DFT results

Calculations on In2Pt3Te2 (R-3m) with GGA-PBEsol yield a softest optical mode frequency at q = 0 (negative if unstable) of -43.56 1/cm.

Calculations on Cr2IrRh (P4/mmm) with LDA yield a V/N of 12.3 Å³/atom.

Calculations on Ba2HFCl2 (P-4m2) (on the lattice of Sr2HFCl2) with r²SCAN yield a static k value of 6.4.

Calculations on Ba2BiKO5 (Immm) (-2% biaxial strain in the (010) plane) with r²SCAN yield a longest K–X distance (X = first-shell neighbor) of 3.295 angstrom and an out-of-plane strain normal to (010) of 1.716 %.

With LDA, we obtain for half-Heusler PdSbSc (F-43m) (+1.5% biaxial strain in the (001) plane) a calculated band gap of 0.20 eV. As measured, unstrained PdSbSc (F-43m) has a band gap of 0.23 eV.

Calculations on Ga2GeTe (I-42d) (+1% biaxial strain in the (001) plane) with optPBE-vdW yield a V/N of 28.4 Å³/atom.

With r²SCAN, we obtain for Al5As5GaN (P3m1) a direction-averaged hole mass mh (harmonic mean) of 0.231 m0.

With PBEsol+D3(BJ), we obtain for Mg6O8Pb (Fm-3m) a static k value of 10.6.

With MACE-MPA-0 (machine-learned potential), we obtain for PdSi2Y (R-3m) a bulk elastic modulus of 123 GPa.

Calculations on GaHSe (P1) with r2SCAN+D3(BJ) yield a calculated minimum direct energy gap of 2.431 eV.

Calculations on L12 Fe3Pt (Pm-3m) (-2.4% biaxial strain in the (110) plane) with LDA (VWN) yield a N(E) within ~0.2 eV of EF of 1.193 states/eV per atom, an average vF of 2.896 10⁵ m/s, a spin polarization around the Fermi energy of -45.85 % and a largest atomic spin magnetic moment of 2.657 μ_B. When unstrained Fe3Pt (ordered fcc, Pm-3m) is measured, the ordered moment is 2.7 μB (for Fe).

Calculations on CaBe2P2 (P-3m1) with r²SCAN yield a D_calc of 2.482 g/cm3, a nearest-neighbor distance averaged over all atoms of 2.360 angstrom, a unit cell dimension a of 3.745 angstrom, a length of lattice vector c of 6.612 angstrom and a mean distance d_avg of the 6 nearest atoms from the Ca site of 2.866 angstrom. As measured, it has a = 3.76, c = 6.641 Å (Guinier X-ray powder diffraction).